First-principles data

HISS+SOC gives La₂GaSi₃ (Pmm2) (on the lattice of Sr2GaSi3) a calculated band-gap energy of 0.00 eV.
HSE06 predicts that ordered Hg₀.₅Zn₀.₅Se (I4̄2d) (at 4.5 GPa) has a lattice parameter along the a axis of 5.821 Å, a c-axis length of 11.49 Å, a ρ of 7.230 g/cm³, an avg. NN distance rNN of 2.465 Å and an average distance from the Se site to its 4 nearest neighbors of 2.514 Å.
r²SCAN predicts that V2Zn2C (R-3m) has an ab-plane electron-phonon resistivity at 300 K of 55.93 μΩ cm, an e-ph resistivity at 300 K (I ∥ c) of 59.91 μΩ cm, an electron-phonon coupling strength λ of 0.449 and an electron MFP at 300 K of 3.514 nm.
LDA gives Mg₂C (Fm3̄m) (+2.25% biaxial strain in the (110) plane, other dimensions held) a calculated smallest valence-to-conduction band gap at the same k-point of 1.439 eV.
PET-OMAD-S (machine-learned potential) gives Pb3HgSnTe5 (R3m) (remark: without LO-TO splitting) a highest optical phonon frequency at Γ of 128 cm-1.
rev-vdW-DF2 predicts that Hf₅Pt₃ (P4̄m2) has a DOS within ~0.2 eV of EF of 0.715 states/eV per atom.
r²SCAN gives Ru3Zn (P-6m2) (+2% biaxial strain in the (10-10) plane) a DOS within ~0.2 eV of EF of 0.581 states/eV per atom, an average band velocity magnitude at EF of 5.046 10⁵ m/s, a strain energy per atom of 16.72 meV/atom and a direction-averaged in-plane stress σip (positive for tension) of 9.452 GPa.
revTPSS gives InPS₃Se (P1) (-1.5% uniaxial strain along [001]) a calculated smallest valence-to-conduction band gap at the same k-point of 2.450 eV.
PBEsol gives NbW3 (P4/mmm) a DOS within ~0.2 eV of EF of 0.384 states/eV per atom, an average band velocity magnitude at EF of 7.915 10⁵ m/s, a shear modulus (VRH average) of 130.1 GPa, an E_VRH of 339.3 GPa, a total energy with respect to the Fm3̄m structure of 9.55 meV/atom and a Poisson's ratio (Hill) of 0.304.
HSE06 gives InAl₂BSb₄ (P3m1) (remark: doubtful: it includes the strain energy of another functional's geometry) a heat of formation of 0.08 eV atom⁻¹.
HSE06 predicts that SrAu₂InSn (Imm2) has an average volume per atom of 25.3 Å³ per atom.
r2SCAN-L predicts that SrHg₂ (Cmmm) (remark: doubtful: the cell's symmetry or starting geometry may have kept it from a lower structure) has an average volume per atom of 29.4 Å³ per atom. Experiment gives SrHg2 (P6/mmm) a volume of 27.13 Å³/atom (diffraction).
vdW-DF-C09 predicts that In₇Pb₂ (P3̄1m) has a lowest ω_opt(Γ) (< 0 if imaginary) of 27.91 cm-1.
HSE06 gives CdSiAs₂ (I4̄2d) (on the lattice of ZnSiAs2) a calculated smallest valence-to-conduction band gap at the same k-point of 1.924 eV. When unstrained CdSiAs2 (chalcopyrite, I-42d) is measured, the band gap is 1.55 eV (298 K, direct).
SevenNet-l3i5 (machine-learned potential) predicts that MgPb₃S₄ (C2/m) has a heat of formation of -0.73 eV atom⁻¹.
PBEsol gives HfNi₂Cu (I4/mmm) (remark: without LO-TO splitting) a highest optical phonon frequency at Γ of 218 cm-1.